Simulation summary

Q: What does r2SCAN give for Ni$_2$AuSn$_4$ (space group R$\bar{3}$m)?
A: The length of lattice vector a is 4.240 Å, the c lattice constant is 26.62 Å, the theoretical density is 9.485 g cm⁻³, the mean nearest-neighbour (NN) spacing is 2.640 Å, the shortest Ni–neighbor distance in the first coordination shell is 2.604 Å and the longest Ni–X distance (X = first-shell neighbor) is 2.707 Å.
In experiments on it, a = 4.226 Å (diffraction).

Q: What does r2SCAN give for Y$_6$PbGe$_3$Si$_4$ (space group P1) ((001) in-plane biaxial strain of -4.5%)?
A: The length of lattice vector a is 5.547 Å, the cell length b is 7.126 Å, the c lattice constant is 8.479 Å, the theoretical density is 6.062 g cm⁻³, the mean nearest-neighbour (NN) spacing is 2.585 Å and the shortest Si–neighbor distance in the first coordination shell is 2.363 Å.

Q: What does r2SCAN give for LuB$_2$C$_2$ (space group P4/mbm)?
A: The length of lattice vector a is 5.307 Å, the c lattice constant is 3.453 Å, the theoretical density is 7.535 g cm⁻³, the mean nearest-neighbour (NN) spacing is 1.736 Å, the shortest Lu–neighbor distance in the first coordination shell is 2.632 Å and the longest Lu–X distance (X = first-shell neighbor) is 2.690 Å.
In the lab, it shows a = 5.321, c = 3.447 Å (diffraction).

Task: estimate the HSE06 result for CuAu-ordered CuInS$_2$ (space group P$\bar{4}$m2) ((001) in-plane biaxial strain of -1.6%).
Answer: length of lattice vector a 3.881 Å, c lattice constant 5.633 Å, theoretical density 4.745 g cm⁻³, mean nearest-neighbour (NN) spacing 2.365 Å, shortest S–neighbor distance in the first coordination shell 2.331 Å and longest S–X distance (X = first-shell neighbor) 2.469 Å
In the lab, unstrained CuInS2 (roquesite, chalcopyrite type, I-42d) shows a density of 4.74 g/cm³ (from X-ray cell). In the lab, unstrained CuInS2 (P-4m2) shows a = 3.932, c = 5.498 Å (single crystal, single-crystal X-ray diffraction).

Q: What does r2SCAN give for Y$_2$Co$_2$CIn$_2$ (space group C2/m) (10 GPa)?
A: The length of lattice vector a is 10.93 Å, the cell length b is 3.773 Å, the c lattice constant is 7.198 Å, the theoretical density is 7.468 g cm⁻³, the mean nearest-neighbour (NN) spacing is 2.177 Å and the shortest Co–neighbor distance in the first coordination shell is 1.751 Å.

Task: estimate the PBEsol result for BaNiO2 (space group P3121, No. 152) (parallel (FM) spin order).
Answer: length of lattice vector a 5.748 Å, c lattice constant 6.620 Å, theoretical density 5.996 g cm⁻³ and mean nearest-neighbour (NN) spacing 2.064 Å

Task: estimate the PBEsol result for MnV$_5$B$_8$ (space group C2) ((100) in-plane biaxial strain of -1.5%).
Answer: length of lattice vector a 4.210 Å, cell length b 12.87 Å, c lattice constant 4.128 Å, theoretical density 5.881 g cm⁻³, mean nearest-neighbour (NN) spacing 1.916 Å and shortest B–neighbor distance in the first coordination shell 1.705 Å

Task: estimate the r2SCAN result for Cd4SSeTe2 (space group I-4).
Answer: length of lattice vector a 6.288 Å, c lattice constant 12.55 Å, theoretical density 5.462 g cm⁻³ and mean nearest-neighbour (NN) spacing 2.648 Å

Q: What does r2SCAN give for Ta$_2$AlC MAX phase (10 GPa)?
A: The length of lattice vector a is 3.031 Å, the c lattice constant is 13.72 Å, the theoretical density is 12.20 g cm⁻³, the mean nearest-neighbour (NN) spacing is 2.314 Å, the shortest C–neighbor distance in the first coordination shell is 2.155 Å and the longest C–X distance (X = first-shell neighbor) is 2.155 Å.
Experimentally, Ta2AlC (P63/mmc) at ambient pressure has a = 3.075, c = 13.83 Å and a density of 11.82 g/cm³ (theoretical density from lattice parameters).

Task: estimate the r2SCAN result for NbC (space group P$\bar{6}$m2) (-1.6% uniaxial strain parallel to [0001]).
Answer: length of lattice vector a 3.070 Å, c lattice constant 2.817 Å, theoretical density 7.580 g cm⁻³, mean nearest-neighbour (NN) spacing 2.264 Å, shortest C–neighbor distance in the first coordination shell 2.264 Å and longest C–X distance (X = first-shell neighbor) 2.264 Å
In the lab, unstrained NbC (face-centred cubic, Fm-3m) shows a density of 7.82 g/cm³.

Q: What does r²SCAN+D3(BJ) give for C$_{10}$H$_{10}$F$_6$IN$_2$P (space group C2/m) ((100) in-plane biaxial strain of -0.5%)?
A: The length of lattice vector a is 13.68 Å, the cell length b is 6.546 Å, the c lattice constant is 8.119 Å, the theoretical density is 2.039 g cm⁻³, the mean nearest-neighbour (NN) spacing is 1.263 Å and the shortest P–neighbor distance in the first coordination shell is 1.617 Å.
Measurements on C10H10F6IN2P (C2/m) find a = 13.683, b = 6.749, c = 8.405 Å (single crystal, 170 K, single-crystal X-ray diffraction, on the paper's own axes).

Q: What does HSE06+D3 give for Mo$_3$Se$_4$Te$_2$ (space group P3m1) (1 GPa)?
A: The length of lattice vector a is 3.322 Å, the c lattice constant is 20.40 Å, the theoretical density is 7.316 g cm⁻³, the mean nearest-neighbour (NN) spacing is 2.567 Å, the shortest Te–neighbor distance in the first coordination shell is 2.668 Å and the longest Te–X distance (X = first-shell neighbor) is 2.668 Å.

Q: What does r2SCAN give for Y6Cu6InGe2 (space group C2/m) (at 15 GPa)?
A: The length of lattice vector a is 7.823 Å, the cell length b is 12.92 Å, the c lattice constant is 5.247 Å, the theoretical density is 7.427 g cm⁻³, the mean nearest-neighbour (NN) spacing is 2.584 Å and the shortest Ge–neighbor distance in the first coordination shell is 2.566 Å.

Q: What does r2SCAN give for PdNi2Si2 (space group I4/mmm) (at 2 GPa)?
A: The length of lattice vector a is 3.575 Å, the c lattice constant is 10.03 Å, the theoretical density is 7.251 g cm⁻³, the mean nearest-neighbour (NN) spacing is 2.359 Å, the shortest Si–neighbor distance in the first coordination shell is 2.257 Å and the longest Si–X distance (X = first-shell neighbor) is 2.260 Å.

Q: What does r2SCAN give for Nb$_2$WCo$_4$Ag (space group Pmmm) (-1.5% uniaxial strain parallel to [100])?
A: The length of lattice vector a is 3.672 Å, the cell length b is 3.844 Å, the c lattice constant is 7.566 Å, the theoretical density is 11.09 g cm⁻³, the mean nearest-neighbour (NN) spacing is 2.558 Å and the shortest Co–neighbor distance in the first coordination shell is 2.500 Å.

Q: What does r2SCAN give for In$_2$Ga$_3$NSb$_4$ (space group R3m)?
A: The length of lattice vector a is 4.278 Å, the c lattice constant is 52.81 Å, the theoretical density is 5.592 g cm⁻³ and the mean nearest-neighbour (NN) spacing is 2.517 Å.

Task: estimate the HSE06+D3 result for In$_2$Ga$_4$Te$_5$Se (space group Cm) ((010) in-plane biaxial strain of -1.5%).
Answer: length of lattice vector a 17.60 Å, cell length b 4.138 Å, c lattice constant 10.51 Å, theoretical density 5.484 g cm⁻³, mean nearest-neighbour (NN) spacing 2.598 Å and shortest Se–neighbor distance in the first coordination shell 2.441 Å

Q: What does r2SCAN give for IrCoAl$_2$ (space group P4/mmm)?
A: The length of lattice vector a is 2.930 Å, the c lattice constant is 5.791 Å, the theoretical density is 10.19 g cm⁻³, the mean nearest-neighbour (NN) spacing is 2.503 Å, the shortest Co–neighbor distance in the first coordination shell is 2.476 Å and the longest Co–X distance (X = first-shell neighbor) is 2.476 Å.

Q: What does r²SCAN+rVV10 give for Mn$_2$Cl$_2$BrI (space group R3m) (+1% uniaxial strain parallel to [0001])?
A: The length of lattice vector a is 3.845 Å, the c lattice constant is 37.18 Å, the theoretical density is 4.057 g cm⁻³, the mean nearest-neighbour (NN) spacing is 2.639 Å, the shortest I–neighbor distance in the first coordination shell is 2.852 Å and the longest I–X distance (X = first-shell neighbor) is 2.852 Å.

Q: What does rVV10 give for MnSnSe$_4$ (space group P2/m) (ferromagnetic alignment)?
A: The length of lattice vector a is 6.270 Å, the cell length b is 3.749 Å, the c lattice constant is 6.631 Å, the theoretical density is 5.507 g cm⁻³ and the mean nearest-neighbour (NN) spacing is 2.570 Å.

Task: estimate the HSE06 result for CsRbMgFeH6 (space group P3m1).
Answer: length of lattice vector a 6.173 Å, c lattice constant 4.791 Å, theoretical density 3.199 g cm⁻³ and mean nearest-neighbour (NN) spacing 1.949 Å

Q: What does r2SCAN give for Sr$_2$Co$_2$In (space group Immm) (spin-polarized, FM)?
A: The length of lattice vector a is 4.406 Å, the cell length b is 5.731 Å, the c lattice constant is 10.03 Å, the theoretical density is 5.352 g cm⁻³ and the mean nearest-neighbour (NN) spacing is 2.773 Å.

Task: estimate the HSE06 result for Rb$_3$RhClF$_5$ (space group Cm).
Answer: length of lattice vector a 11.30 Å, cell length b 6.435 Å, c lattice constant 7.047 Å, theoretical density 3.223 g cm⁻³, mean nearest-neighbour (NN) spacing 2.252 Å and angle between the a and c axes of the conventional cell 100.0 deg

Task: estimate the HSE06+D3 result for C5H13Cl3N2Zn (space group P21).
Answer: length of lattice vector a 6.948 Å, cell length b 8.068 Å, c lattice constant 9.623 Å, theoretical density 1.741 g cm⁻³, mean nearest-neighbour (NN) spacing 1.259 Å and angle between the a and c axes of the conventional cell 105.1 deg
In the lab, it shows a = 7.038, b = 8.117, c = 9.754 Å (293 K, X-ray diffraction, on the paper's own axes).

Task: estimate the PBEsol result for Y$_6$Al$_2$O (space group Fm$\bar{3}$m).
Answer: length of lattice vector a 9.453 Å, theoretical density 4.744 g cm⁻³ and mean nearest-neighbour (NN) spacing 2.559 Å

Q: What does PBEsol give for Ni$_5$Si (space group Pmmn) (spin polarisation off)?
A: The length of lattice vector a is 3.487 Å, the cell length b is 7.293 Å, the c lattice constant is 4.884 Å, the theoretical density is 8.597 g cm⁻³ and the mean nearest-neighbour (NN) spacing is 2.420 Å.

Task: estimate the r²SCAN+D3(BJ) result for SbCl$_5$ (space group P2$_1$/c).
Answer: length of lattice vector a 9.543 Å, cell length b 11.86 Å, c lattice constant 12.25 Å, theoretical density 3.020 g cm⁻³, mean nearest-neighbour (NN) spacing 2.369 Å and angle between the a and c axes of the conventional cell 108.5 deg

Q: What does r²SCAN+D3(BJ) give for C$_6$Cl$_4$O$_2$ (space group P2$_1$/c) (1.5 GPa)?
A: The length of lattice vector a is 8.294 Å, the cell length b is 5.356 Å, the c lattice constant is 8.537 Å, the theoretical density is 2.241 g cm⁻³, the mean nearest-neighbour (NN) spacing is 1.417 Å and the shortest C–neighbor distance in the first coordination shell is 1.212 Å.
In the lab, C6Cl4O2 (P21/c) shows a = 8.575, b = 5.69, c = 8.7 Å (single crystal, 100 K, single-crystal X-ray diffraction, on the paper's own axes).

Task: estimate the HSE06 result for BaCu$_2$O$_2$ (space group I4$_1$/amd) (+3% uniaxial strain parallel to [001]).
Answer: length of lattice vector a 5.674 Å, c lattice constant 10.37 Å, theoretical density 5.900 g cm⁻³, mean nearest-neighbour (NN) spacing 2.019 Å, shortest Cu–neighbor distance in the first coordination shell 1.848 Å and longest Cu–X distance (X = first-shell neighbor) 1.848 Å
As measured, unstrained BaCu2O2 (I41/amd) has a = 5.722, c = 10.064 Å (diffraction).

Q: What does r2SCAN give for Zr$_4$N$_3$ (space group Cmmm) ((001) in-plane biaxial strain of -2.4%)?
A: The length of lattice vector a is 6.323 Å, the cell length b is 8.948 Å, the c lattice constant is 3.325 Å, the theoretical density is 7.184 g cm⁻³, the mean nearest-neighbour (NN) spacing is 2.227 Å and the shortest N–neighbor distance in the first coordination shell is 2.213 Å.

Task: estimate the r2SCAN result for Sr$_2$Ti$_2$Sb$_2$OF$_2$ (space group I4/mmm).
Answer: length of lattice vector a 4.106 Å, c lattice constant 21.07 Å, theoretical density 5.315 g cm⁻³, mean nearest-neighbour (NN) spacing 2.428 Å, shortest F–neighbor distance in the first coordination shell 2.485 Å and longest F–X distance (X = first-shell neighbor) 2.485 Å
Measurements on it find a = 4.109 Å.

Q: What does r2SCAN give for Mg2ScAu2Ga2 (space group R-3m)?
A: The length of lattice vector a is 4.441 Å, the c lattice constant is 22.77 Å, the theoretical density is 8.029 g cm⁻³ and the mean nearest-neighbour (NN) spacing is 2.703 Å.